DFT results

Q: What does r²SCAN+D3(BJ) give for Bi$_2$Se in P$\bar{3}$m1, no. 164 (sheared by +1.5% between the [11$\bar{2}$0] and [1$\bar{1}$00] axes) (remark: doubtful: the k-mesh, or the interpolation on it, may be too coarse)?
A: The energy relative to the unstrained structure is 0.629 meV per atom and the stress in shear is 0.423 GPa.

Task: estimate the DFT-HSE06 result for ScAuLiAl in F$\bar{4}$3m, no. 216.
Answer: elastic stiffness c44 92.68 GPa, ν$_H$ 0.226, v$_L$ (polycrystal) 5.168 km/s, speed of sound (shear waves, polycrystal) 3.076 km/s and Debye temperature from elastic constants 399.0 K

Task: estimate the MS1 result for Sc3BiO in Pm-3m.
Answer: mean atomic volume 18.4 Å³/atom

Task: estimate the DFT (LDA) result for Ni$_{12}$In$_3$Sn in P4/mmm, no. 123.
Answer: electronic density of states near the Fermi level (within about 0.4 eV) 1.210 states/eV per atom, spin polarization around the Fermi energy -18.89 % and maximum atom-resolved spin moment 0.219 μB

Experiment gives Ni2In (P63/mmc) a volume of 13.56 Å³/atom (diffraction).
Task: estimate the DFT-PBEsol result for Ni$_2$In in C2/m, no. 12.
Answer: mean atomic volume 13.5 Å³/atom

In the lab, C6H8N2O2 (P21/c) at ambient pressure shows a volume of 8.64 Å³/atom (173 K, diffraction).
Q: What does r²SCAN+D3(BJ) give for C6H8N2O2 in P21/c (at 6 GPa)?
A: The mean atomic volume is 6.9 Å³/atom.

Q: What does DFT-PBEsol give for Fe$_{10}$CoNi in P$\bar{1}$, no. 2?
A: The E$_f$ is 0.02 eV per atom.

Task: estimate the DFT-PBEsol result for Ta$_2$Co$_2$Ag in P4/mbm, no. 127.
Answer: bulk modulus B 215 GPa

Q: What does rVV10 give for C$_{13}$H$_6$F$_4$O$_4$Se in P2$_1$2$_1$2$_1$, no. 19?
A: The volumetric mass density is 2.092 g/cm^3, the mean nearest-neighbour (NN) spacing is 1.286 Å, the b-axis length is 7.354 Å, the lattice parameter c is 26.44 Å and the average of the 2 shortest interatomic distances from the Se site is 1.891 Å.

Task: estimate the DFT-PBEsol result for InAl$_4$P$_4$As in I$\bar{4}$, no. 82.
Answer: static ε$_r$ 11.4

Q: What does DFT-PBEsol give for IrAuS$_4$ in P2/m, no. 10?
A: The bulk modulus B is 64 GPa.

Task: estimate the PET-MAD-S 1.6 (machine-learned potential) result for TiNbRh6Ga4 in Cmmm.
Answer: VRH shear modulus G 71.35 GPa, Hill-averaged Young's modulus 189.9 GPa, ν$_H$ 0.330, v$_L$ (polycrystal) 5.270 km/s, speed of sound (shear waves, polycrystal) 2.652 km/s and Debye temperature from elastic constants 366.1 K

Task: estimate the PET-OMat-S (machine-learned potential) result for GdNi$_2$Ge$_2$ in I4/mmm, no. 139.
Answer: mean atomic volume 16.5 Å³/atom

Q: What does DFT-PBEsol give for K$_3$BrI$_2$ in Imm2, no. 44?
A: The mean atomic volume is 56.4 Å³/atom.

Q: What does SevenNet-l3i5+D3(BJ) (machine-learned potential) give for Al$_2$PbZrO$_6$ in R3, no. 146?
A: The elastic stiffness c44 is 61.88 GPa, the ν$_H$ is 0.282, the v$_L$ (polycrystal) is 6.113 km/s, the speed of sound (shear waves, polycrystal) is 3.368 km/s and the Debye temperature from elastic constants is 504.4 K.

Task: estimate the MS0 result for NaScW$_2$O$_8$ in P$\bar{3}$m1, no. 164 (fixed NaAlW$_2$O$_8$ cell).
Answer: lowest photon energy hν with α ≥ 10 μm⁻¹ 4.819 eV, reflectance R at λ = 589 nm 11.75 %, refractive index at 589 nm 2.043, Im(ñ) at 589 nm 0.000, refractive index at 193 nm 2.062 and Im(ñ) at 193 nm 1.080

Q: What does revPBE0 give for GeI$_3$ in R$\bar{3}$, no. 148?
A: The calculated bandgap is 3.64 eV.

Q: What does r²SCAN+D3(BJ) give for NbPt2S4Se2 in C2/m?
A: The minimum first-shell coordination distance d$_{min}$ of Pt is 2.369 Å and the largest Pt–ligand distance in the first coordination shell is 2.560 Å.

Q: What does MACE-MPA-0 (machine-learned potential) give for Zr$_3$Se in Cmcm, no. 63 (+1.5% uniaxial deformation along [010])?
A: The energy relative to the unstrained structure is 1.785 meV per atom and the tension-positive uniaxial stress is 1.809 GPa.

Task: estimate the DFT-PBEsol result for Cd$_2$SnSeTe$_2$ in Immm, no. 71 (remark: without LO-TO splitting).
Answer: ω$_{max}$(Γ) 132 1/cm

Q: What does DFT-PBEsol give for K$_4$NiP$_2$ in R$\bar{3}$m, no. 166 (fixed K$_4$PtP$_2$ cell)?
A: The maximum atom-resolved spin moment is 0.846 μB.

Q: What does RPA@r²SCAN give for NaTiS$_2$ in P$\bar{3}$m1, no. 164?
A: The E$_f$ is -1.62 eV per atom.

Task: estimate the DFT-HSE06 result for RhCoPtAl in Pmmm, no. 47 (spiral magnetic structure, 120° turn angle).
Answer: calculated bandgap 0.00 eV

Task: estimate the WC result for MgTaRu$_2$ in P4/mmm, no. 123.
Answer: reflectance R at λ = 589 nm 54.67 %, refractive index at 589 nm 4.450, Im(ñ) at 589 nm 3.093, refractive index at 193 nm 1.337 and Im(ñ) at 193 nm 2.635

Q: What does r²SCAN+rVV10 give for SnHf$_2$S$_2$Se$_4$ in P3m1, no. 156?
A: The E$_f$ is -1.26 eV per atom.

Q: What does PET-MAD-S 1.6 (machine-learned potential) give for Ni2Cu2Al3 in I4mm (+2.4% biaxial strain in the (001) plane, other dimensions held)?
A: The energy relative to the unstrained structure is 11.70 meV per atom and the mean in-plane stress (negative in compression) is 6.169 GPa.

Task: estimate the DFT-PBEsol result for HoOF in R-3m.
Answer: maximum atom-resolved spin moment 3.863 μB

Q: What does evGW0@PBEsol give for Pb6SSeTe4 in Cm, #8?
A: The calculated lowest direct band-gap energy E$_{dir}$ is 0.889 eV.

Task: estimate the HSEsol result for Ag$_2$Zn$_3$Al$_3$ in R32, no. 155 (remark: without LO-TO splitting).
Answer: ω$_{max}$(Γ) 368 1/cm

Q: What does DFT-r2SCAN give for PbCd$_3$SeTe$_3$ in Pmm2, no. 25 ((001) biaxial strain, ε = +0.5%) (remark: doubtful)?
A: The m$_h$* (harmonic average over directions) is 0.871 m0.

Q: What does MS-PBEl give for Ga$_2$F$_3$ in C2/m, no. 12 (at a pressure of 16 GPa)?
A: The calculated lowest direct band-gap energy E$_{dir}$ is 2.935 eV.

Q: What does DFT (LDA) give for Hf$_2$PdZn in Fm$\bar{3}$m, no. 225 (remark: doubtful: it includes the strain energy of another functional's geometry)?
A: The E$_f$ is -0.38 eV per atom.